First-principles data

HSE06 predicts that Li2MgH4 [I4/mmm] (remark: without LO-TO splitting) has a highest Γ-point phonon frequency of 1682 1/cm.
rVV10 gives ZrMoS3Te [P3m1] (at 4 GPa) (remark: without LO-TO splitting) a highest Γ-point phonon frequency of 423 1/cm.
PET-MAD-S 1.6 (machine-learned potential) gives HfNbCu intermetallic [P4/nmm] (remark: without LO-TO splitting) a highest Γ-point phonon frequency of 201 1/cm.
r2SCAN predicts that BaAs (barium arsenide) [P-6m2] (cell parameters taken from BaSb) (remark: without LO-TO splitting) has a highest Γ-point phonon frequency of 173 1/cm.
BEEF-vdW gives SrCu₂Te₂ (strontium copper telluride) [P-3m1] (remark: without LO-TO splitting) a highest Γ-point phonon frequency of 133 1/cm.
BEEF-vdW gives ZnHg3S4 [Amm2] (remark: without LO-TO splitting) a highest Γ-point phonon frequency of 284 1/cm.
HSE06 predicts that TaLi₃Se₃S [Cm] (remark: without LO-TO splitting) has a highest Γ-point phonon frequency of 410 1/cm.
PET-MAD-S 1.6+D3(BJ) (machine-learned potential) gives In₂AsPSe₈ [P1] (remark: without LO-TO splitting) a highest Γ-point phonon frequency of 421 1/cm.
optB88-vdW gives GeSe₂ [P6₃mc] (cell parameters taken from SnSe₂) (remark: without LO-TO splitting) a highest Γ-point phonon frequency of 235 1/cm.
HSE06 gives Zr₂MoPd intermetallic [P4/mmm] (cell parameters taken from Ti₂MoPd) (remark: without LO-TO splitting) a highest Γ-point phonon frequency of 287 1/cm.
rVV10 predicts that PtSnTe3S [P3m1] (remark: without LO-TO splitting) has a highest Γ-point phonon frequency of 208 1/cm.
PET-OMAD-S (machine-learned potential) predicts that TaMoCuPt intermetallic [Pmmm] (remark: without LO-TO splitting) has a highest Γ-point phonon frequency of 220 1/cm.
r2SCAN predicts that TiW₂C₂ (titanium tungsten carbide) [Immm] (cell parameters taken from TiNb₂C₂) (remark: without LO-TO splitting) has a highest Γ-point phonon frequency of 646 1/cm.
HISS gives BaCu₂As₂ (barium copper arsenide) [P4/nmm] (cell parameters taken from BaCu₂Sb₂) (remark: without LO-TO splitting) a highest Γ-point phonon frequency of 141 1/cm.
r2SCAN+D3(BJ) gives SnZn₂SiN₄ [I-4] (+2% equibiaxial strain in (001), other strain components zero) (remark: without LO-TO splitting) a highest Γ-point phonon frequency of 773 1/cm.
PBEsol gives Y₃ZnCu₂ intermetallic [P4/mmm] (remark: without LO-TO splitting) a highest Γ-point phonon frequency of 165 1/cm.
PBEsol gives NaFeS₃ (sodium iron sulfide) [R-3] (+2% (0001) biaxial strain) (remark: without LO-TO splitting) a highest Γ-point phonon frequency of 413 1/cm.
PBEsol gives YAlF₆ (yttrium aluminum fluoride) [Fm-3m] (+3% equibiaxial strain in (001), other strain components zero) (remark: without LO-TO splitting) a highest Γ-point phonon frequency of 599 1/cm.
PBEsol+D3 gives pyrite-type SnO₂ [Pa-3] (remark: without LO-TO splitting) a highest Γ-point phonon frequency of 632 1/cm. Experimentally, SnO2 (rutile, P42/mnm) has a highest zone-centre phonon of 782 cm⁻¹ (single crystal, B2g).
r2SCAN+D3(BJ)-ATM gives alpha-Li₂O (+0.8% (110) biaxial strain) (remark: without LO-TO splitting) a highest Γ-point phonon frequency of 554 1/cm. As measured, unstrained Li2O (antifluorite, Fm-3m) has a highest zone-centre phonon of 520 cm⁻¹ (powder, Raman spectroscopy).
PBEsol gives BaAu2Ga2 [I4/mmm] (+0.75% uniaxial strain along [001]) (remark: without LO-TO splitting) a highest Γ-point phonon frequency of 165 1/cm.
PBEsol predicts that CaZrIr₂ intermetallic [P4/mmm] (-4.5% equibiaxial strain in (001), other strain components zero) (remark: without LO-TO splitting) has a highest Γ-point phonon frequency of 286 1/cm.
PBEsol predicts that TiMo₂Ru₃ intermetallic [P4/mmm] (cell parameters taken from TiTa₂Ru₃) (remark: without LO-TO splitting) has a highest Γ-point phonon frequency of 267 1/cm.
r2SCAN gives Al₂In₃Sb₂As₃ [R3m] (+1% axial strain in the [1-100] direction) (remark: without LO-TO splitting) a highest Γ-point phonon frequency of 357 1/cm.
r2SCAN predicts that YNi₃Cu₂ intermetallic [P6/mmm] (+0.75% (0001) biaxial strain) (remark: without LO-TO splitting) has a highest Γ-point phonon frequency of 312 1/cm.
PET-OMAD-S (machine-learned potential) predicts that SnZrS₂Se₂ [Imm2] (remark: without LO-TO splitting) has a highest Γ-point phonon frequency of 317 1/cm.
HSE06 gives GaAl2PAs2 [Immm] (remark: without LO-TO splitting) a highest Γ-point phonon frequency of 287 1/cm.
LDA predicts that BiCa₄Se₂I [I4/mmm] (remark: without LO-TO splitting) has a highest Γ-point phonon frequency of 222 1/cm.
PBEsol gives PbCdSeTe [P3m1] (remark: without LO-TO splitting) a highest Γ-point phonon frequency of 156 1/cm.
r2SCAN+D3(BJ)-ATM predicts that Ba3P2S8 [R-3m] (remark: without LO-TO splitting) has a highest Γ-point phonon frequency of 573 1/cm.
HISS gives LaPtIn₃ intermetallic [I4mm] (remark: without LO-TO splitting) a highest Γ-point phonon frequency of 194 1/cm.
PBEsol predicts that YMoPb intermetallic [P4/nmm] (cell parameters taken from YMoGe) (remark: without LO-TO splitting) has a highest Γ-point phonon frequency of 271 1/cm.